Simulation summary

| Formula | Symmetry | Case | experimental value | Theory | Bulk elastic modulus [GPa] |
|---|---|---|---|---|---|
| AuPd2Ni2 | Pmmm, No. 47 | 1 + 1 superlattice | - | EAM (force field) | 157 |
| ZnNi2Fe2Ta | Imm2, No. 44 | 1 + 1 superlattice | - | PBEsol | 201 |
| PtPdV6 | P-4m2, No. 115 | 2 + 2 superlattice | - | PET-OMAD-S (machine-learned potential) | 214 |
| Co2Cr2SiGe | P-3m1, No. 164 | 2 + 2 superlattice | - | PET-OMat-S (machine-learned potential) | 170 |
| Bi2Se2ICl | P3m1 | 1 + 1 superlattice | - | r²SCAN+D3(BJ) | 23 |
| AlInZr2 | Cmmm, No. 65 | - | - | MACE-MPA-0 (machine-learned potential) | 99 |
| Ni2Mn2Pt | P4/m, No. 83 | 1 + 1 superlattice | - | PET-OMat-S (machine-learned potential) | 151 |
| 1T-PdTe2 | - | - | bulk modulus 102 GPa (trigonal CdI2 type, high-pressure X-ray diffraction) | HSE06+D3(BJ) | 82 |
| TaPd5 | C2/m | - | - | PET-OMAD-S (machine-learned potential) | 208 |
| HfSb2 | P4/nmm, No. 129 | - | - | HSE06 | 96 |
| Pd2Ag4SrBa | C2/m, No. 12 | 2 + 2 superlattice | - | PET-OMAD-S (machine-learned potential) | 43 |
| AgAu2RhMg4 | R-3m, No. 166 | - | - | PET-OMat-S (machine-learned potential) | 84 |
| VTiB2 | Pmc21, No. 26 | 2 + 2 superlattice | - | PET-MAD-S 1.6 (machine-learned potential) | 196 |
| GaAlFe2Co4 | P4/mmm, No. 123 | 1 + 1 superlattice | - | LDA | 231 |
| Al2AsP | P-6m2, No. 187 | 1 + 1 superlattice | - | PET-MAD-S 1.6 (machine-learned potential) | 96 |
| Mg2Ag2AsP | P4mm | 1 + 1 superlattice | - | PBEsol | 82 |
| La2TeSO2 | C2/m | 4 + 4 superlattice | - | SevenNet-l3i5 (machine-learned potential) | 72 |
| HgCd2Se2Te | Imm2, No. 44 | - | - | PET-MAD-S 1.6 (machine-learned potential) | 44 |
| Zr8Co2IrPt | P422 | 1 + 1 superlattice | - | PET-OMat-S (machine-learned potential) | 123 |
| WMoBC2 | Imm2, No. 44 | 1 + 1 superlattice | - | PET-MAD-S 1.6 (machine-learned potential) | 318 |
| Sn2AuCuU2 | P-3m1, No. 164 | 2 + 2 superlattice | - | MACE-MPA-0 (machine-learned potential) | 103 |
| ZrHfSSe3 | Pm, No. 6 | - | - | SevenNet-0+D3(BJ) (machine-learned potential) | 34 |
| ZrNbVMn | P4/mmm | 1 + 1 superlattice | - | MACE-MPA-0 (machine-learned potential) | 152 |
| NpAl2 | P6/mmm | - | - | MACE-MPA-0 (machine-learned potential) | 53 |
| TiRh4Zn2Al | P4/mmm | - | - | PET-MAD-S 1.6 (machine-learned potential) | 177 |
| Al3CuAg2W2 | P4mm, No. 99 | - | - | PET-MAD-S 1.6 (machine-learned potential) | 163 |
| LaCuAuGaGe | Imm2 | 1 + 1 superlattice | - | PBEsol | 103 |
| Ir4CoFeMo2 | Pmmm, No. 47 | 1 + 1 superlattice | - | MACE-MPA-0 (machine-learned potential) | 307 |
| Be8CoIrAl2 | P-4m2 | 1 + 1 superlattice | - | PBEsol | 174 |
| CoPt2NiAl4 | Pmmm | - | - | PBEsol | 188 |
| HgMgCd4Se4Te2 | Pmm2, No. 25 | 1 + 1 superlattice | - | PET-MAD-S 1.6 (machine-learned potential) | 43 |
| ZnCsP | P63/mmc, No. 194 | - | - | PET-OMAD-S (machine-learned potential) | 37 |